Crystal, Space group, Case, Theory, Remark, Result, measured
monoclinic YGaAl₂N₄, No. 8, on the lattice of InGaAl2N4, PBEsol, without LO-TO splitting, highest Γ-point phonon frequency 758 cm^-1, -
cubic ZrOS, No. 216, -, r²SCAN, -, lowest zone-centre optic mode frequency (negative when imaginary) 49.61 cm^-1, -
orthorhombic VPtNi, No. 44, +1% uniaxial strain along [100], PBEsol, -, "density of states within about 0.2 eV of the Fermi energy 0.810 states/eV per atom; average Fermi velocity 3.480 10⁵ m/s; ΔE vs. the undeformed cell 1.254 meV/atom; σ (uniaxial, tension positive) 2.840 GPa", -
monoclinic ordered Si₃.₅Ge₀.₅C₃, No. 8, -, r²SCAN, -, cell length a 10.89 Å; b 3.200 Å; c-axis length 9.777 Å; mass density 3.347 g/cm^3; mean distance to the closest neighbouring atom 1.855 Å; β (conventional cell) 96.50 degrees, -
tetragonal CoNiAl₂, No. 123, at 3 GPa, EAM (force field), -, volume 11.4 Å³/atom, -
rhombohedral La₂ScFeO₆, No. 148, at 10 GPa, mBJ, -, net spin moment 0.10 μ_B/atom, -
trigonal Mg₂Cd₄Se₃Te₃, No. 156, -, MACE-MPA-0+D3(BJ) (machine-learned potential), -, Voigt–Reuss–Hill shear modulus 12.10 GPa; VRH-averaged elastic modulus E 33.04 GPa; elastic modulus C11 59.16 GPa; elastic modulus C12 36.08 GPa; elastic modulus C13 28.82 GPa; elastic modulus C33 63.09 GPa, -
rhombohedral ordered AlP₀.₅Sb₀.₅, No. 166, -, r²SCAN, -, calculated energy band gap 0.00 eV, -
hexagonal ordered GaTe₀.₅Se₀.₅, No. 187, -, HSE06, -, calculated energy band gap 0.89 eV, "GaTe0.5Se0.5 (alloy, monoclinic, C2/m): band gap = 1.8 eV (nanostructure, photoluminescence)"
CdF₂, -, "ultrathin sheet, +1.6% uniaxial strain along a shortest lattice vector", HSEsol, -, IP 10.35 eV, -
orthorhombic FeGe₂, No. 69, +1% biaxial strain in the (110) plane, PBE, "doubtful: the run may have ended in a false, metastable or unconverged electronic or spin state", density of states within about 0.4 eV of the Fermi energy 0.473 states/eV per atom; largest atomic spin magnetic moment 1.329 μ_B, "unstrained FeGe2 (tetragonal Al2Cu type, I4/mcm): ordered moment = 1.2 μB (for Fe)"
orthorhombic ordered W₀.₂₅Mo₀.₇₅S₂, No. 44, -, LDA, -, calculated energy band gap 0.73 eV, -
CuInPI, I212121, +1.5% biaxial strain in the (100) plane, LDA, -, calculated minimum vertical band gap 0.518 eV, -
Hg2Zn2S3Se, P3m1, -, Stillinger-Weber (force field), -, volume 23.3 Å³/atom, -
orthorhombic La₃Si₂N₃O₄, No. 71, +1.5% biaxial strain in the (001) plane, vdW-DF-cx, -, direction-averaged hole mass mh (harmonic mean) 1.796 mₑ; ΔE vs. the undeformed cell 4.455 meV/atom; mean in-plane normal stress in the tension-positive convention 3.832 GPa, -
trigonal GaAl₂P₂As, No. 156, -, PBE, -, calculated minimum vertical band gap 1.530 eV, -
tetragonal ThPt₂Si₂, No. 139, -1.2% biaxial strain in the (100) plane, LDA, -, density of states within about 0.2 eV of the Fermi energy 0.477 states/eV per atom, -
hexagonal PdCo₂RuGe₂, No. 187, -, PBE, -, density of states within about 0.2 eV of the Fermi energy 1.140 states/eV per atom; spin polarization near the Fermi level -40.77 %; largest atomic spin magnetic moment 0.946 μ_B, -
cubic PtMn₃, No. 221, -, SCAN, not the ground state, density of states within about 0.2 eV of the Fermi energy 1.069 states/eV per atom; average Fermi velocity 2.983 10⁵ m/s; spin polarization near the Fermi level 30.00 %; largest atomic spin magnetic moment 3.130 μ_B, "ordered moment = 3 μB (Cu3Au type, for Mn, 77 K, atomically ordered)"
orthorhombic Sb₂Se₃, No. 62, -, MACE-MPA-0+D3(BJ) (machine-learned potential), -, volume 27.4 Å³/atom, volume = 26.92 Å³/atom (diffraction)
trigonal Sn₂SeCTe₅, No. 156, -, rev-vdW-DF2, -, ΔHf 0.37 eV per atom, -
tetragonal Ba₄Hf₃ZrO₁₀S₂, No. 99, +1% biaxial strain in the (001) plane, PBE, -, volume 16.8 Å³/atom, -
orthorhombic MgEu₄Tl, No. 69, -, PBE+U, -, ΔHf -0.03 eV per atom, -
rock-salt GeS, Fm-3m, -, PET-OMat-S (machine-learned potential), -, bulk modulus B0 64 GPa, "GeS (alpha-SnS type, Pnma): bulk modulus = 40.7 GPa"